At the Boltzmann equation in the hybrid HSE06+D3 level, alpha-VO(SO4) (space group P4/n) (remark: without scattering by spins) shows a ratio of the best direction's lattice thermal conductivity to the worst's at 300 K by the Boltzmann equation in HSE06 of 3.52, a lattice thermal conductivity in its worst direction at 300 K by the Boltzmann equation in HSE06 of 4.29 W/(m K), a mean lattice thermal conductivity at 300 K by the Boltzmann equation in HSE06 of 11.50 W/(m K) and a mean lattice thermal conductivity in HSE06 at 300 K in grains of 50 nm of 7.4 W/(m K).
At the r2SCAN level, BaSr₂IrO₅ (space group Immm) shows a density of 7.11 g/cm³, an energy above competing phases of 9 meV/atom, a cohesive energy of 5.37 eV/atom and a states at Fermi level of 0.21 per eV per atom.
At the isotropic Eliashberg theory in r²SCAN level, DyNiGa4 (space group Cmcm) shows a superconducting temperature by isotropic Eliashberg theory in r2SCAN, with any correction for spin-orbit coupling of 0.4 K.
At the PBEsol level, the (013) facet of Sc₇Al₃ (space group Immm) shows a work function of 3.12 eV.
According to HSE06, Li₂MgZrO₄ (space group I4̄m2) has a formation energy of -2.81 eV/atom.
According to r²SCAN+rVV10, YNi₂Ga₂ (space group I4/mmm) (remark: the magnetic order is undecided) has a largest atomic moment of 0.35 μB, a magnetisation of 0.00 T, a size of the spin polarisation at Fermi level of 0.00 % and a lead of parallel spins over the best other order of -3 meV per magnetic atom.
According to rev-vdW-DF2, NbSe₅ (space group C2/m) (spin-restricted) has a volume of 23.5 Å³/atom.
At the r²SCAN+rVV10 level, CrTa3S6 (space group P6322) shows a magnetic moment of 0.30 μB/atom. In the lab, CrTa3S6 (P6322) shows a saturation moment per atom of 0.282 μB (single crystal, 2 K, M(H) magnetometry).